DFT results

compound; symmetry; case; measured; method; remark; cell volume per atom [Å³ per atom]
LiMgFeO₃; Imm2, #44; +1.5% [001] uniaxial strain; -; rigid-ion Morse (force field); -; 8.9
CaIr₂Pb₇; I4/mmm, #139; -; -; HSE12s; -; 25.9
BaCaZnP₂; Cmc2₁, #36; -; -; r2SCAN; -; 24.9
SrSc₂ZrO₆; P4/mmm, #123; -; -; PBEsol; -; 12.5
Rh; Fm-3m; -; volume = 13.75 Å³/atom (diffraction); GFN1-xTB (tight binding); -; 14.2
URhGa₅; P4/mmm, #123; -; -; PBEsol; -; 17.3
TaV2; Cmmm; +0.8% uniaxial strain along [100]; unstrained TaV2 (Fd-3m): volume = 15.29 Å³/atom (diffraction); r2SCAN; -; 15.0
1T-niobium disulfide; -; -0.5% [0001] uniaxial strain; -; GFN1-xTB (tight binding); doubtful: it relaxed to a cell whose proportions differ from the given one's by over 8%; 15.3
Cu₂FeAlO₄; P3̄m1, #164; biaxially strained by +1% in the (101̄0) plane; -; PBEsol; -; 9.9
Ca₄Au₄Si₃Ge; R3, #146; -; -; MACE-MPA-0 (machine-learned potential); -; 23.4
La₅InSe₄; I4/m, #87; -; -; SG4; -; 28.4
C₆H₄N₂Se; P2₁/c, #14; under an applied pressure of 1.5 GPa; C6H4N2Se (P21/c) at ambient pressure: volume = 12.63 Å³/atom (291 K, diffraction); HSE06+D3(BJ); -; 10.8
XeC2O4F2; C2/m; at 3 GPa; -; r²SCAN+D3(BJ); -; 14.0
Fe₂AlB₂; Cmmm, #65; +3.6% [100] uniaxial strain; unstrained Fe2AlB2 (Cmmm): volume = 9.28 Å³/atom (diffraction); CHGNet 0.3.0 (machine-learned potential); -; 9.2
RbNa₃Ga₄H₄; Pm, #6; -; -; PBEsol; -; 19.5
Ta₇V; R3̄m, #166; -; -; optB88-vdW; -; 17.6
BaScAuSe₃; P2₁/m, #11; -; -; PBEsol; -; 24.7
InGa6N7; R3m; -; -; r2SCAN; -; 12.0
ordered GaP₀.₅As₀.₅; Cm, #8; biaxially strained by +1% in the (010) plane; -; GFN1-xTB (tight binding); -; 23.5
Pt₂Pd₃Si₄; P3m1, #156; under an applied pressure of 2.5 GPa; -; HISS; -; 15.4
TiCu₂Al; P4/mmm, #123; -; TiCu2Al (Fm-3m): volume = 13.66 Å³/atom (diffraction); HSE06; -; 13.8
La₂Pd₄CuGa₃; P4̄m2, #115; -; -; PET-OMat-S (machine-learned potential); -; 19.7
MgIr₂Ga₂; P4/mbm, #127; -; -; OFR2; -; 14.9
Zr₂MnZn; P4/mmm, #123; under an applied pressure of 2.5 GPa; -; PET-OMat-S (machine-learned potential); -; 17.0